DFT results

## GeSiS<sub>4</sub> in I-4, tetragonal
HSE06 results
calculated direct band gap: 3.79 eV

## KNa2GdBr6 in P21
HSE06 results
calculated bandgap energy: 5.42 eV

## stephanite (Ag<sub>5</sub>SbS<sub>4</sub>)
r²SCANh results
calculated direct band gap: 1.60 eV
volumetric mass density: 6.15 g/cm3
energy above the convex hull of competing phases: 6 meV per atom
measured: band gap 1.62 eV (stephanite, powder, diffuse reflectance spectroscopy), density 6.2 g/cm³ (stephanite)

## CdWN2 in P63mc
r²SCAN+rVV10, from the elastic constants results
longitudinal sound velocity v<sub>l</sub> (polycrystalline average): 5.48 km s⁻¹
transverse elastic wave velocity v<sub>t</sub> of the polycrystalline material: 2.91 km s⁻¹
Debye characteristic temperature from elastic data: 409 K

## MgH<sub>2</sub> in Pbca, orthorhombic
r²SCAN+rVV10 results
shear modulus: 39 GPa
Young's modulus (Y): 96 GPa

## IrNi<sub>4</sub> in I4/m, tetragonal
r²SCAN results
largest atomic magnetic moment: 0.82 μ_B
net magnetization: 0.78 T
magnitude of the spin polarisation P at the Fermi energy: 70 %
energy gain of the FM state over the most stable alternative spin configuration: 44 meV per magnetic atom

## SnHgAg<sub>2</sub>Te<sub>2</sub>Se<sub>2</sub> in C2, monoclinic, carriers: holes
HSE06 results
smallest eigenvalue of the HSE06 hole effective mass tensor: 0.27 m₀
m<sub>h</sub>* in the heaviest direction (HSE06): 0.76 m₀
assured valence-band density of states effective mass at the HSE06 level: 0.39 m₀
hole Fermi surface complexity factor (HSE06): 0.9
assured hole complexity factor calculated with the HSE06 hybrid functional: 0.9
minimum same-k energy spacing between the topmost valence band and the next near the valence band maximum in HSE06: 0.07 eV

## Hf<sub>5</sub>Al<sub>2</sub>N<sub>3</sub> in R-3m, rhombohedral
r²SCAN+rVV10 results
cell volume per atom: 14.7 A^3/atom